DFT results

Compound, Space group, Case, Method, Remark, Result, experimental value
trigonal CsHgBiF6, P3, -, DD-RSH-CAM, -, theoretical E_g^dir 6.807 eV, -
tetragonal SnC (tin carbide), P42/mnm, "+1% strain along [001], no Poisson relaxation", r2SCAN+D3(BJ)-ATM, -, theoretical E_g^dir 1.198 eV, -
ScAlCO, P63mc, +0.8% uniaxial strain along [1-100], GLLB-SC, -, theoretical E_g^dir 3.617 eV, -
trigonal MgZnS2, P3m1, -1.2% (0001) biaxial strain, DFT (r2SCAN), -, theoretical E_g^dir 3.119 eV, -
spinel cadmium indate, Fd-3m, "(110) in-plane biaxial strain of +2%, no out-of-plane cell relaxation", LMBJ, -, theoretical E_g^dir 3.085 eV, -
rhombohedral CsNbO3 (cesium niobate), R3m, -, DFT (LDA), -, theoretical E_g^dir 2.995 eV, -
dolomite-type CdMgC2O6, R-3, -, OFR2, -, theoretical E_g^dir 4.615 eV, -
BaSnO3, C2/m, on the lattice of PbSnO3, r2SCANh+SOC, -, theoretical E_g^dir 3.994 eV, "unstrained BaSnO3 (cubic perovskite, Pm-3m): smallest direct gap 3.1 eV (single crystal, optical transmission)"
orthorhombic Cs2KNaOI2, Immm, +1.2% (001) biaxial strain, vdW-DF-cx, -, theoretical E_g^dir 1.579 eV, -
thortveitite-type lutetium pyrosilicate, -, -, DD-r2SCANH, -, theoretical E_g^dir 8.257 eV, "optical gap 7.15 eV (10 K, exciton peak in synchrotron VUV luminescence excitation)"
GaB2P3, P3m1, at 16 GPa, B3PW91, "doubtful: the step to a band edge, which was taken from another method's bands, may not hold here", theoretical E_g^dir 2.459 eV, -
trigonal SrAg2Se2, P-3m1, -, hybrid DFT (HSE06), -, theoretical E_g^dir 1.461 eV, -
tetragonal InPS4, I-4, under uniaxial strain of +0.5% in the [001] direction, hybrid DFT (HSE06), -, theoretical E_g^dir 3.652 eV, unstrained InPS4 (I-4): band gap 3.44 eV
MgCO3, P321, -1% uniaxial strain along [0001], hybrid DFT (HSE06), -, theoretical E_g^dir 7.162 eV, -
monoclinic Ag2MgGeSe2Te2, C2, -, HISS, -, theoretical E_g^dir 1.430 eV; reciprocal of the direction-averaged inverse hole effective mass 0.354 m₀, -
monoclinic Li2Ga2Se3Te, C2, +2% (010) biaxial strain, hybrid DFT (HSE06), -, theoretical E_g^dir 2.877 eV, -